Simulation summary

When tetragonal Co₂HfSi₂ (I4/mmm, #139) (biaxially strained by +0.75% in the (100) plane) is calculated with optB88-vdW, the V/N is 13.5 Å³/atom.

We ran WC on trigonal CaPbSO₆ (P312, #149) and found that its lowest ω_opt(Γ) (< 0 if imaginary) is 56.14 cm⁻¹.

When Nb2MoZn (P4/mmm) is calculated with PET-OMat-S (machine-learned potential), the formation enthalpy is -0.05 eV per atom.

When greenockite (CdS) is calculated with PBEsol (remark: without LO-TO splitting), the maximum zone-center phonon frequency (no LO-TO splitting) is 298 cm⁻¹. In the lab, CdS (F-43m) shows a highest zone-centre phonon of 246 cm⁻¹ (film, 4.1 nm, 100 K, in situ resonant Raman).

We ran r²SCAN+D3(BJ)-ATM on monoclinic YScGe₂O₇ (C2, #5) (biaxially strained by -1.6% in the (001) plane) and found that its V/N is 12.8 Å³/atom.

When LaTi2PdIr (I4mm) is calculated with MACE-MPA-0 (machine-learned potential), the bulk modulus B_0 is 104 GPa.

We ran r²SCAN on orthorhombic CdZn₂S₂Se (C222, #21) (biaxially strained by +1% in the (001) plane) and found that its theoretical E_g is 1.34 eV.

We ran BLYP on orthorhombic RbO (Immm, #71) and found that its electron effective mass m* is 0.73 m_e.

When MgCdSSe (P3m1) (-1.5% biaxial strain in the (0001) plane) is calculated with LDA, the V/N is 24.0 Å³/atom.

When tetragonal MgLa₂Y (P4mm, #99) is calculated with PBEsol, the density of states N(E) averaged over approximately E_F ± 0.2 eV is 1.253 states/eV per atom, the average v_F is 2.853 10⁵ m/s, the isotropic shear modulus μ (Hill approximation) is 21.27 GPa, the Young's modulus (Voigt–Reuss–Hill average) is 52.63 GPa, the second-order elastic constant C11 is 60.84 GPa and the second-order elastic constant C12 is 10.67 GPa.

We ran PBEsol on orthorhombic Sr₂Al₃ (Fdd2, #43) and found that its lowest ω_opt(Γ) (< 0 if imaginary) is 62.89 cm⁻¹, its electron-phonon interaction constant lambda is 0.654 and its average distance an electron travels between collisions at 300 K is 2.669 nm.

We ran PET-OMat-S (machine-learned potential) on NiAuAl2 (R3m) and found that its lowest ω_opt(Γ) (< 0 if imaginary) is 73.91 cm⁻¹.

When CaZnGa (P63/mmc) is calculated with PBEsol, the second-order elastic constant C33 is 53.27 GPa, the second-order elastic constant C44 is 39.50 GPa, the intraband plasma frequency ω_p (isotropic average) is 5.551 eV, the Drude ħω_p (ab-plane component) is 4.385 eV, the c-axis Drude plasma frequency is 7.348 eV and the product of resistivity and electron mean free path, averaged over directions is 13.06 10⁻¹⁶ Ω m².

We ran HSE06+D3(BJ) on orthorhombic SiTe (Cmc2₁, #36) and found that its theoretical E_g is 1.14 eV. Measurements on SiTe (amorphous) find an optical gap of 1.24 eV (mobility edge to mobility edge transition, pump-probe reflectivity).

When tetragonal BaSrMo₂O₈ (I4̄m2, #119) is calculated with PET-MAD-S 1.6 (machine-learned potential), the second-order elastic constant C44 is 17.31 GPa, the Voigt-Reuss-Hill Poisson ratio ν_VRH is 0.338, the speed of sound (longitudinal, polycrystalline) is 4.661 km s⁻¹, the transverse sound velocity v_t of the polycrystalline aggregate is 2.305 km s⁻¹ and the elastic Debye temperature θ_D is 294.2 K.

We ran HSE06 on monoclinic Mg₃Zn₃S₂Te₄ (Cm, #8) and found that its V/N is 27.6 Å³/atom.